Q: What does DFT (r2SCAN) give for InGa4Al2As7 [R3m]?
A: The unit-cell parameter a is 4.054 Å, the cell parameter along the c axis is 69.64 Å, the D$_{calc}$ is 4.886 g/cc and the average nearest-neighbour interatomic distance is 2.465 Å.

Q: What does DFT (r2SCAN) give for Al$_{3}$Cu$_{3}$Ni$_{3}$NbTi$_{2}$ [Imm2] (under an applied pressure of 20 GPa)?
A: The unit-cell parameter a is 4.057 Å, the cell length b is 12.18 Å, the cell parameter along the c axis is 5.784 Å, the D$_{calc}$ is 7.394 g/cc, the average nearest-neighbour interatomic distance is 2.459 Å and the shortest center-to-vertex distance in the Ti coordination polyhedron is 2.457 Å.

Task: estimate the DFT (r2SCAN) result for HT-TiPtGe [Pnma].
Answer: unit-cell parameter a 6.408 Å, cell length b 3.882 Å, cell parameter along the c axis 7.519 Å, D$_{calc}$ 11.21 g/cc, average nearest-neighbour interatomic distance 2.517 Å and shortest center-to-vertex distance in the Ge coordination polyhedron 2.446 Å
Experimentally, it has a = 6.381, b = 3.891, c = 7.503 Å (on the paper's own axes).

Task: estimate the DFT (r2SCAN) result for ZnCu$_{2}$GeTe$_{4}$ [Ama2].
Answer: unit-cell parameter a 8.528 Å, cell length b 8.531 Å, cell parameter along the c axis 11.97 Å, D$_{calc}$ 5.917 g/cc, average nearest-neighbour interatomic distance 2.577 Å and shortest center-to-vertex distance in the Zn coordination polyhedron 2.622 Å
In the lab, ZnCu2GeTe4 (stannite, I-42m) shows a density of 6.067 g/cm³ (300 K, X-ray).

Q: What does HSE06+D3 give for tetragonal BiOBr ((001) plane strained biaxially by -4.5%)?
A: The unit-cell parameter a is 3.721 Å, the cell parameter along the c axis is 8.993 Å, the D$_{calc}$ is 8.130 g/cc, the average nearest-neighbour interatomic distance is 2.556 Å, the shortest center-to-vertex distance in the O coordination polyhedron is 2.275 Å and the longest center-to-vertex distance in the O coordination polyhedron is 2.275 Å.
When unstrained BiOBr (tetragonal, P4/nmm) is measured, a = 3.928, c = 8.116 Å and the density is 8.08 g/cm³ (298 K).

Q: What does DFT (r2SCAN) give for ZnHg$_{2}$Te$_{3}$ [P$\bar{3}$m1]?
A: The unit-cell parameter a is 4.213 Å, the cell parameter along the c axis is 10.40 Å, the D$_{calc}$ is 8.820 g/cc and the average nearest-neighbour interatomic distance is 2.950 Å.

Task: estimate the DFT (r2SCAN) result for RuAg2O2F4 [C2/m] (-3% biaxial strain in the (010) plane).
Answer: unit-cell parameter a 9.543 Å, cell length b 5.902 Å, cell parameter along the c axis 5.274 Å, D$_{calc}$ 5.540 g/cc, average nearest-neighbour interatomic distance 1.925 Å and shortest center-to-vertex distance in the F coordination polyhedron 1.979 Å

Q: What does r2SCAN+D3(BJ) give for C10H4Br4N2 [Cc] (at 2 GPa)?
A: The unit-cell parameter a is 7.627 Å, the cell length b is 19.77 Å, the cell parameter along the c axis is 7.859 Å, the D$_{calc}$ is 2.920 g/cc, the average nearest-neighbour interatomic distance is 1.345 Å and the shortest center-to-vertex distance in the Br coordination polyhedron is 1.893 Å.
When C10H4Br4N2 (Cc) is measured, a = 8.111, b = 20.376, c = 8.266 Å (110 K, X-ray diffraction, on the paper's own axes).

Task: estimate the DFT (r2SCAN) result for Ga2Al2N3P [R3m] (+0.5% biaxial strain in the (0001) plane).
Answer: unit-cell parameter a 3.298 Å, cell parameter along the c axis 32.96 Å, D$_{calc}$ 4.275 g/cc, average nearest-neighbour interatomic distance 1.982 Å, shortest center-to-vertex distance in the N coordination polyhedron 1.891 Å and longest center-to-vertex distance in the N coordination polyhedron 2.002 Å

Task: estimate the hybrid DFT (HSE06) result for CdCu$_{2}$SiTe$_{4}$ [Ama2].
Answer: unit-cell parameter a 8.626 Å, cell length b 8.662 Å, cell parameter along the c axis 12.18 Å, D$_{calc}$ 5.680 g/cc, average nearest-neighbour interatomic distance 2.589 Å and shortest center-to-vertex distance in the Si coordination polyhedron 2.536 Å
Measurements on CdCu2SiTe4 (stannite, I-42m) find a density of 5.86 g/cm³ (300 K, X-ray).

Task: estimate the DFT-PBEsol result for VMn$_{3}$Ag$_{3}$S$_{8}$ [R$\bar{3}$m] ((0001) plane strained biaxially by -0.75%).
Answer: unit-cell parameter a 6.711 Å, cell parameter along the c axis 19.39 Å, D$_{calc}$ 5.240 g/cc, average nearest-neighbour interatomic distance 2.427 Å, shortest center-to-vertex distance in the V coordination polyhedron 2.370 Å and longest center-to-vertex distance in the V coordination polyhedron 2.370 Å

Q: What does r2SCAN+rVV10 give for TaWMo2Se8 [P-6m2] (+3% biaxial strain in the (0001) plane)?
A: The unit-cell parameter a is 3.447 Å, the cell parameter along the c axis is 25.81 Å, the D$_{calc}$ is 7.430 g/cc, the average nearest-neighbour interatomic distance is 2.572 Å, the shortest center-to-vertex distance in the Mo coordination polyhedron is 2.562 Å and the longest center-to-vertex distance in the Mo coordination polyhedron is 2.564 Å.